Simulation summary

[r2SCAN+D3(BJ)-ATM] 4H-SnS2 (P63mc), I substituting for S (site 2 of 2), 1 in 16: calculated widest gap near the Fermi level = 1.452 eV, calculated gap between filled and empty levels = 0.000 eV [lab value: undoped SnS2 (4-layer polytype, P63mc): band gap = 2.22 eV (optical absorption)]
[DFT-PBEsol] Nb3V4Sn2 (P-3m1) (remark: without LO-TO splitting): top optical phonon = 281 cm⁻¹
[DFT-PBEsol] monoclinic Al2Fe8Si (C2/m), (100) face, 15.0 Å thick film: density of states within about 0.2 eV of the Fermi level = 1.059 states/eV per atom, spin polarisation near the Fermi level = 1.12 %, largest spin moment on one atom = 2.567 μB
[BEEF-vdW] orthorhombic scandium(III) telluride (Immm), (010) face, 14.4 Å thick film: electron affinity = 4.64 eV
[r2SCAN+D3(BJ)-ATM] monoclinic Cu8Y3Mg (Cm), neutral copper vacancy (site 1 of 4), 36-atom supercell: density of states within about 0.4 eV of the Fermi level = 0.581 states/eV per atom
[DFT-r2SCAN] rhombohedral Cr7Mo6 (R-3m), (10-11) face, 4.1 Å thick film (remark: doubtful): work function = 4.30 eV
[r2SCANh] BaPbSrCaTe4 (P2/m): calculated band gap = 2.68 eV
[DFT-r2SCAN] Bi2AuY, (101)-oriented film, t_film ≈ 8 Å, surface ∥ parent {112}_tet, P replacing the outermost Bi: work function = 4.18 eV
[DFT-r2SCAN] rhombohedral barium bismuthate (R3), tin at the bismuth position (site 2 of 2), on 1 of 8 sublattice sites: substitution energy = -2.06 eV
[DFT-PBEsol] ScZrNi2 (Fm-3m), (110) surface, 11.1 Å film: work function = 3.62 eV
[DFT-HSE06] tetragonal Sn3Zn4AuSr2 (P-4m2), neutral zinc vacancy (site 3 of 3), 30-atom supercell: density of states within about 0.4 eV of the Fermi level = 0.297 states/eV per atom
[MS-PBEl] Zr3ZnIn2 (P4/mmm), Ag substituting for In, 1 in 18: density of states within about 0.4 eV of the Fermi level = 0.755 states/eV per atom
[PET-OMat-S (machine-learned potential)] rhombohedral In5NP3As (R3m): bulk modulus = 61 GPa
[MACE-MPA-0 (machine-learned potential)] cubic Ni5CuSe8 (F-43m): shear modulus (Hill average) = 30.71 GPa, Young's modulus (Hill average) = 82.40 GPa, elastic constant C11 = 124.1 GPa, elastic constant C12 = 68.06 GPa, elastic constant C44 = 32.64 GPa, Poisson's ratio (Hill average) = 0.342
[rVV10] monoclinic TiSiNbGe3 (C2), (100) face, 8.6 Å thick film: density of states within about 0.2 eV of the Fermi level = 0.582 states/eV per atom
[optB88-vdW] triclinic Ga3InTeSe3 (P1), neutral gallium vacancy (site 1 of 6), 32-atom cell, chemical potentials of the pure elements (remark: doubtful: it includes the strain energy of another functional's geometry): defect formation energy = 1.68 eV
[PBEsol+DMFT] orthorhombic NiPt3 (Pmmm), (110) face, 8.8 Å thick film: largest lasting moment of a d shell in the paramagnet = 0.583 μB, largest instantaneous moment of a d shell = 1.072 μB, mass enhancement of the quasiparticles = 1.502
[PBEsol+DMFT] Ag4CdGe2S7 (Cc), Pd substituting for Ag (site 4 of 4), 1 in 8: largest lasting moment of a d shell in the paramagnet = 0.544 μB, largest instantaneous moment of a d shell = 0.840 μB
[vdW-DF2] monoclinic SnGeSi7C3 (Cm) (remark: doubtful: it includes the strain energy of another functional's geometry): energy of formation = 0.48 eV per atom
[DFT-HSE06] monoclinic Fr5Br2I3 (C2/m), (110) face, 10.1 Å thick film: mean distance to the nearest neighbour = 3.607 Å, distance between the film's outermost nuclei = 9.257 Å, shortest distance between two atoms = 3.425 Å
[rigid-ion Morse (force field)] Mg2ZnO3 (Cmmm), (010) surface, 19.1 Å film: surface energy = 1.07 J/m²
[DFT-r2SCAN] orthorhombic Pd5Mo (Cmmm), (010) face, 11.6 Å thick film: surface energy = 1.52 J/m²
[mBEEF] monoclinic AgPt2Ru3 (Cm), (010) face, 6.8 Å thick film: density of states within about 0.2 eV of the Fermi level = 1.307 states/eV per atom
[DFT-HSE06] tetragonal NbK2FrO4 (I-42m), (100) face, 6.5 Å thick film: surface energy = 0.27 J/m²